DFT results

Calculations on SnC3 (P-4m2) (+0.8% [001] uniaxial strain) with PBE0@PBE yield a calculated minimum direct band gap of 2.208 eV.
Calculations on CrErTeO6 (P-31c) with PBE+U yield an a of 5.176 angstrom and a c-axis lattice parameter of 9.698 angstrom.
Calculations on TiWO4 (Cmmm) (at 8 GPa) with DFT (PBEsol) yield a longest W bond length in the first coordination shell of 2.001 angstrom and a ΔV/V0 of -2.871 %.
Calculations on fcc calcium (at 2 GPa) with DFT-LDA yield a density of states within about 0.2 eV of the Fermi energy of 1.074 states/eV per atom, a ⟨vF⟩ of 2.876 10⁵ m/s, a ħω_p (directional average) of 2.312 eV and a direction-averaged ρλ of 24.93 10⁻¹⁶ Ω m².
With DFT (PBE), we obtain for TaK2SbO6 (Fm-3m) a bulk modulus B of 169 GPa.
With r2SCAN meta-GGA, we obtain for Al2Ga2SiO8 (Cm) (biaxially strained by +0.75% in the (001) plane) an electron effective mass of 0.38 mₑ.
With PET-OMat-S+D3(BJ) (machine-learned potential), we obtain for AlGaN2 (P3m1) (+0.5% [1-100] uniaxial strain) a minimum optical phonon frequency ω_min at the Γ point (imaginary modes negative) of 182.1 cm-1.
Calculations on ZrNbC2 (P4/mmm) with r2SCAN meta-GGA yield an atomic volume of 12.1 Å^3/atom.
Calculations on AlTiLaScO6 (R3) with r2SCAN meta-GGA (remark: doubtful: it includes the strain energy of another functional's geometry) yield a formation enthalpy of -3.44 eV/atom.
Calculations on HfZrCl6 (P-31m) with rev-vdW-DF2 yield an atomic volume of 25.9 Å^3/atom.
With DFT (PBEsol), we obtain for LuCu2Si2 (I4/mmm) (on the lattice of CaCu2Si2) a density of states within about 0.2 eV of the Fermi energy of 0.241 states/eV per atom, a ħω_p (directional average) of 5.272 eV, an ωp (basal plane) of 5.196 eV, a c-axis Drude plasma frequency of 5.419 eV, a direction-averaged ρλ of 14.90 10⁻¹⁶ Ω m² and a resistivity–mean free path product in the basal plane of 16.10 10⁻¹⁶ Ω m².
With MACE-MPA-0 (machine-learned potential), we obtain for Mg4TeSe3 (R3m) a bulk modulus B of 46 GPa.
With DFT (PBE), we obtain for Cu4PtNiCo2 (P4mm) an atomic volume of 12.2 Å^3/atom.
With DFT-LDA, we obtain for ZrHfSe2Te2 (P2/m) (+1.2% [001] uniaxial strain) a density of states within about 0.2 eV of the Fermi energy of 0.150 states/eV per atom.
Calculations on GaInSb2 (P3m1) (at 4.5 GPa) with DFT (PBEsol) yield a ΔV/V0 of -7.781 %.
With DFT-LDA, we obtain for B2 ruthenium monosilicide an atomic volume of 12.2 Å^3/atom.
Calculations on TiHfS2Se2 (P3m1) with PBE+D3(BJ) yield an atomic volume of 21.2 Å^3/atom.
Calculations on Al3P2As (P3m1) with r2SCAN meta-GGA yield a minimum optical phonon frequency ω_min at the Γ point (imaginary modes negative) of 83.79 cm-1 and an orientationally averaged electronic relative permittivity εr,∞ of 7.603.
Calculations on Ba2FeTaO6 (P4/mmm) with DFT (PBEsol) (remark: not the ground state) yield an atomic volume of 13.1 Å^3/atom.
Calculations on In4GaP3As2 (R3m) with PBE+D3 yield a bulk modulus B of 59 GPa.
With AM05, we obtain for GaCd3N (Pm-3m) (lattice fixed to that of Zn3GaN) a density of states within about 0.2 eV of the Fermi energy of 0.399 states/eV per atom.
In experiments on Mo2Se3Te (alloy, P63/mmc), the optical gap is 1.42 eV (1 layer, photoluminescence peak). With PBE+D3(BJ), we obtain for Mo2Se3Te (P3m1) (biaxially strained by -2% in the (0001) plane) a calculated minimum direct band gap of 1.141 eV.
As measured, Co2Hf (Fd-3m) has a = 6.898 Å (diffraction). Calculations on Co2Hf (Fd-3m) with DFT-LDA yield a crystal density of 13.11 g/cm3, an average nearest-neighbor distance ⟨dNN⟩ of 2.504 angstrom, an a of 6.697 angstrom and a ⟨dNN⟩ (Hf site, 16-fold coordination) of 2.807 angstrom.
With DFT (PBE), we obtain for Ruddlesden–Popper Ti2Sr3O7 (biaxially strained by -2% in the (001) plane) an electron effective mass of 0.59 mₑ.
Calculations on InB3N4 (Amm2) with rVV10 yield a formation enthalpy of -0.11 eV/atom.
With rSCAN, we obtain for Hg2SeS (P-4m2) a calculated bandgap energy of 0.00 eV.
With EAM (force field), we obtain for Cu6WZr (Pmm2) an atomic volume of 13.1 Å^3/atom.
With EAM (force field), we obtain for Fe4Co3Ni (I4/mmm) an atomic volume of 11.4 Å^3/atom.
Calculations on Al4P3Sb (Amm2) with r2SCAN meta-GGA yield a calculated minimum direct band gap of 0.812 eV.
With SevenNet-l3i5 (machine-learned potential), we obtain for HfMoCN (R3m) a C44 of 96.67 GPa, an isotropic Poisson ratio (VRH) of 0.379, a vL (polycrystal) of 6.347 km/s, an isotropic aggregate VS of 2.802 km/s and a ΘD (elastic) of 420.6 K.
Experiment gives Zn3CdO4 (alloy, P63mc) a band gap of 2.46 eV (film, near-band-edge luminescence). Calculations on Zn3CdO4 (P3m1) (+1.5% [0001] uniaxial strain) with DFT (PBEsol) (remark: doubtful: the gap is so narrow that the bands may be crossed or inverted) yield a calculated bandgap energy of 0.11 eV.
Calculations on In4Te2SeS (Cm) with PET-OMat-S (machine-learned potential) yield a minimum optical phonon frequency ω_min at the Γ point (imaginary modes negative) of -31.18 cm-1.